Calculated properties

Y6NiCl10 (yttrium nickel chloride) (space group P-1) by r2SCAN+rVV10 → total magnetic moment per atom 0.00 Bohr magnetons per atom
CoGeH2O4 (space group Fdd2) by r2SCAN+U → total magnetic moment per atom 0.00 Bohr magnetons per atom
Mn2FeSe4 (manganese iron selenide) (space group Fd-3m) by DFT (r2SCAN) → total magnetic moment per atom 0.57 Bohr magnetons per atom
Ba3Cu2Ag4Ge6 (barium copper silver germanide) (space group I4/mmm) by DFT (r2SCAN) → total magnetic moment per atom 0.00 Bohr magnetons per atom
Tl2CdPdCl6 (thallium cadmium palladium chloride) (space group I4/mmm) by DFT (r2SCAN) → total magnetic moment per atom 0.00 Bohr magnetons per atom
C2Nb4NiS4 (space group P2/m) by DFT (r2SCAN) → total magnetic moment per atom 0.00 Bohr magnetons per atom
MnTiBr5 (manganese titanium bromide) (space group P2/c) by r2SCAN+U+rVV10 (remark: the magnetic order is undecided) → total magnetic moment per atom 0.00 Bohr magnetons per atom
Rb2CoFeS4 (rubidium cobalt iron sulfide) (space group C2) by DFT (r2SCAN) → total magnetic moment per atom 0.12 Bohr magnetons per atom
MnTcF6 (manganese technetium fluoride) (space group R-3) by DFT (r2SCAN) → total magnetic moment per atom 0.25 Bohr magnetons per atom
Na-Li-Bi compound Na5LiBi2 (space group R3m) by r2SCAN+rVV10 → total magnetic moment per atom 0.00 Bohr magnetons per atom
RbCdSb (rubidium cadmium antimonide) (space group Pnma) by HSEsol → total magnetic moment per atom 0.00 Bohr magnetons per atom
Fe2CoGe (space group F-43m) by DFT (r2SCAN) → total magnetic moment per atom 1.47 Bohr magnetons per atom [expt.: saturation moment per atom 1.35 μB (polycrystal, 5 K, SQUID magnetometry at 5 T)]